| Crystal | Space group | Method | off-diagonal share of the lattice thermal conductivity at 300 K from r2SCAN Boltzmann transport [%] | Anisotropy factor κ_lat(max)/κ_lat(min) at T = 300 K from the BTE with the r2SCAN meta-GGA | Lattice thermal conductivity along the least conductive direction at 300 K (BTE, r2SCAN) [W/(m K)] | Mean relative phonon linewidth at 300 K (BTE, r2SCAN) [%] | Average κL at 300 K (BTE, r2SCAN) [W/(m K)] | r²SCAN κl,avg at T = 300 K and grain size d = 20 nm [W/(m K)] | observed |
|---|---|---|---|---|---|---|---|---|---|
| Bi2Mg2Ca | P-3m1, trigonal | Boltzmann equation in r²SCAN | 1.10 | 1.05 | 4.65 | 1.50 | 4.72 | 1.48 | thermal conductivity = 2.91 W/(m K) (polycrystal, 295 K, less the electrons' part, measured total less Wiedemann-Franz electronic part) |